According to r2SCAN+rVV10, GaHF4 [P21/c] has a volume per atom of 10.1 Å3/atom. According to r²SCAN, Zn3Ti2Si [P2/m] has a volume per atom of 14.4 Å3/atom. According to rev-vdW-DF2, WO2 [P63/mmc] has a volume per atom of 11.6 Å3/atom. Experimentally, WO2 (P21/c) has a volume of 11.09 Å³/atom (diffraction). At the r2SCAN+rVV10 level, Pb2Sr4Ba2NF [Cmmm] shows a volume per atom of 30.4 Å3/atom. According to PBEsol, TiFeLaSrBN3 [P4/nmm] has a volume per atom of 13.4 Å3/atom. At the r²SCAN level, Ru2Si [Pnma] (spin-restricted) shows a volume per atom of 13.0 Å3/atom. At the r2SCAN+rVV10 level, AlAg5S4 [Cc] shows a volume per atom of 19.6 Å3/atom. According to r²SCAN, Ti2AlN3 [Immm] has a volume per atom of 9.1 Å3/atom. At the r²SCAN level, Ru4LaNaAs4 [P4mm] shows a volume per atom of 18.0 Å3/atom. According to r²SCAN, Ga3AgY4 [P-1] has a volume per atom of 24.1 Å3/atom. According to r²SCAN, SnZrY2O6 [C2] has a volume per atom of 14.0 Å3/atom. According to r2SCAN+rVV10, GeMoSe5 [P21/c] has a volume per atom of 26.6 Å3/atom. According to r2SCAN+U, Mn3Li8Ge4O15 [Cm] has a volume per atom of 11.2 Å3/atom. At the vdW-DF-cx level, NbCo2 [Immm] shows a volume per atom of 12.6 Å3/atom. In the lab, NbCo2 (Fd-3m) shows a volume of 12.95 Å³/atom (diffraction). At the r²SCAN level, NbHfBa2Te6 [P-1] shows a volume per atom of 34.9 Å3/atom. At the r²SCAN level, MoN [Cmc21] shows a volume per atom of 10.1 Å3/atom. Experiment gives MoN (P63mc) a volume of 10.01 Å³/atom (diffraction). According to r2SCAN+rVV10, Au2CuGeP2 [Cc] has a volume per atom of 19.3 Å3/atom. According to r2SCAN+rVV10, TiVO7N [P21/m] has a volume per atom of 13.3 Å3/atom. At the r²SCAN level, Ca3CoO4 [Pmmm] shows a volume per atom of 12.7 Å3/atom. At the r2SCAN+rVV10 level, PmBr3 [R-3] shows a volume per atom of 36.7 Å3/atom. According to PBEsol, Cr5Sn [P-3m1] has a volume per atom of 12.9 Å3/atom. According to r²SCAN, Bi2Ti3Li2Te2 [P-3m1] has a volume per atom of 23.6 Å3/atom. According to r²SCAN, ZrCuBa2N3 [Cmce] has a volume per atom of 19.4 Å3/atom. At the r²SCAN level, Ga4Co7Cr5 [P-43m] shows a volume per atom of 11.7 Å3/atom. According to r²SCAN, SrGaO [P21/m] has a volume per atom of 17.8 Å3/atom. According to r²SCAN, orthorhombic InAgS2 has a volume per atom of 24.6 Å3/atom. Measurements on it find a volume of 24.22 Å³/atom (diffraction). At the r²SCAN level, InSc2N3 [Cmc21] shows a volume per atom of 14.6 Å3/atom. According to r²SCAN, MnLi2N2 [Ibam] has a volume per atom of 10.0 Å3/atom. According to r2SCAN+rVV10, In10C21 [P-3] (no spin) has a volume per atom of 14.7 Å3/atom. According to r²SCAN, BiCoTi [F-43m] has a volume per atom of 17.9 Å3/atom. At the r²SCAN level, Al3B2 [Pmmm] (no spin) shows a volume per atom of 11.3 Å3/atom. At the r2SCAN+U level, AlInO3 [R3c] (spin-restricted) shows a volume per atom of 10.2 Å3/atom.